## CsCuZrS3 (space group Cmcm, no. 63)
r²SCAN0 results
calculated VBM–CBM gap: 2.4 eV
observed: band gap = 1.42 eV (diffuse reflectance)

## α-BeH2
optB88-vdW, Reuss's bound, as under hydrostatic pressure results
K_0: 25 GPa

## EuCdGeS4 (space group Ama2, no. 40)
r²SCAN0 results
calculated VBM–CBM gap: 3.3 eV
observed: band gap = 2.5 eV

## In2BP3O12 (space group P6_3/m, no. 176), structure relaxed at the r²SCAN level
G₀W₀@r²SCAN results
calculated direct band gap: 7.49 eV

## NiWO4 (space group P2/c)
DFT-r2SCAN results
cohesive energy E_coh: 5.97 eV/atom

## GdSi (space group Pnma, no. 62)
vdW-DF2 results
lattice parameter a: 8.230 Å
b lattice parameter: 3.944 Å
c-axis length: 5.885 Å
observed: a = 7.973, b = 3.858, c = 5.753 Å (diffraction, on the paper's own axes)

## rock-salt SrO
PBE0 results
NAC-corrected ω_max at Γ: 475 1/cm
LO(Γ) frequency: 475 1/cm
observed: zone-centre LO phonon = 487 cm⁻¹ (approximate, from high-frequency cut-off, second-order Raman)

## CrB-type ScSi (space group Cmcm)
HSE06+D3 results
E_f: -1.0 eV/atom

## hexagonal Na3Sb (space group P6_3/mmc, no. 194)
DFT-HSE06 results
lattice parameter a: 5.348 Å
c-axis length: 9.459 Å
observed: a = 5.36, c = 9.5 Å (α, hexagonal)

## AgNbO3 (space group Pbcm, no. 57)
LAK results
mean atomic volume: 13 Å3/atom
observed: volume = 12.15 Å³/atom (292 K, diffraction)

## PdCrO2 delafossite
SCAN results
shear modulus (isotropic average): 76.9 GPa
tensile modulus (isotropic): 204 GPa
Poisson's ratio of a randomly oriented polycrystal: 0.326
single-crystal elastic constant C11: 266 GPa
single-crystal elastic constant C12: 108 GPa
single-crystal elastic constant C13: 140 GPa

## cubic Na2WO4
r²SCAN+rVV10 results
E_f: -2.4 eV/atom
observed: formation enthalpy = -2.2903 eV/atom (cubic, 298 K)

## trigonal Li2ZrF6
r²SCAN+rVV10 results
remark: the highest polar mode's
frequency of the q = 0 transverse optical mode: 499 1/cm

## P2Se5 (space group P2_1/c, no. 14)
revPBE+D3 results
lattice parameter a: 6.790 Å
b lattice parameter: 19.378 Å
c-axis length: 5.409 Å
angle between the a and c axes: 113.16 °

## NiCO3 (space group R-3c)
DFT-r2SCAN results
E_f: -1.4 eV/atom
observed: formation enthalpy = -664 kJ/mol (298 K)

## LaIr3 (space group R-3m, no. 166)
DFT-PBEsol results
lattice parameter a: 5.345 Å
c-axis length: 26.376 Å
observed: a = 5.32, c = 26.34 Å (rhombohedral PuNi3 type, hexagonal setting, diffraction)

## trippkeite CuAs2O4
r²SCANh results
calculated VBM–CBM gap: 2.9 eV

## BaMn2P2 (space group I4/mmm, no. 139)
rVV10 results
single-crystal elastic constant C33: 118 GPa
single-crystal elastic constant C44: 47.2 GPa
single-crystal elastic constant C66: 77.0 GPa

## Cs2PdSe8 (space group I4_1/acd, no. 142)
HSEsol results
calculated VBM–CBM gap: 2.1 eV

## spinel CdFe2O4 (space group Fd-3m)
PBE+D3 results
calculated VBM–CBM gap: 0.5 eV
observed: band gap = 2.3 eV (n-type electrode)

## cubic SrF2 (space group Fm-3m)
r²SCAN-L results
E_f: -4.1 eV/atom
observed: formation enthalpy = -1214 kJ/mol (298 K)

## vuorelainenite (MnV2O4)
vdW-DF2 results
E_f: -2.4 eV/atom

## NbSe3 (space group P2_1/m, no. 11)
RPBE results
remark: it relaxed far from the starting structure
net spin moment: 0.0 μB/atom

## A15 Ti3Au
HSE06+D3 results
E_f: -0.4 eV/atom